HSE predicts that Ca2ZnCdP2 (Cm) (periodic 1/1 multilayer) has a V/N of 22.9 Å3/atom.

MS-B86bl predicts that MgYCuAsP (P3m1) (periodic 1/1 multilayer) has a V/N of 19.9 Å3/atom.

GGA-PBEsol gives Ta2WFe (P4/mmm) a V/N of 15.3 Å3/atom.

GGA-PBEsol predicts that BaAg2SbAs (P4/mmm) (periodic 2/2 multilayer) has a V/N of 24.6 Å3/atom.

SevenNet-l3i5 (machine-learned potential) predicts that Pt2AuIn (I4/mmm) has a V/N of 17.3 Å3/atom.

HSE gives rutile-type ZrO2 (P4_2/mnm) a V/N of 12.8 Å3/atom. Measurements on ZrO2 (P21/c) find a volume of 11.88 Å³/atom (diffraction).

MACE-MPA-0 (machine-learned potential) gives Y5C (R-3m) a V/N of 27.8 Å3/atom.

r²SCAN gives BaSi2 (P6/mmm) a V/N of 25.0 Å3/atom. Measurements on it find a volume of 26.87 Å³/atom (diffraction).

r²SCAN gives Ir4In3Pb3 (P2/m) (periodic 1/1 multilayer) a V/N of 20.7 Å3/atom.

PET-OMat-S+D3(BJ) (machine-learned potential) predicts that BeAlGaTe4 (I-4) (periodic 1/1 multilayer) has a V/N of 27.9 Å3/atom.

GGA-PBEsol gives In2AlGaN2As2 (Pm) (1 + 1 superlattice) a V/N of 18.8 Å3/atom.

PET-OMAD-S (machine-learned potential) gives Cs2BaSrSb2 (Pmma) (periodic 2/2 multilayer) a V/N of 48.4 Å3/atom.

GGA-PBEsol gives VMoNi4 (Pmmn) (periodic 2/2 multilayer) a V/N of 11.4 Å3/atom.

r²SCAN predicts that beta-CuCNS (R3m) has a V/N of 17.0 Å3/atom. In the lab, CuCNS (Pbca) shows a volume of 16.53 Å³/atom (diffraction).

r²SCAN predicts that Y2PtAl (Amm2) has a V/N of 23.5 Å3/atom.

GGA-PBEsol gives MgGeSbAs (I2_12_12_1) (periodic 1/1 multilayer) a V/N of 27.7 Å3/atom.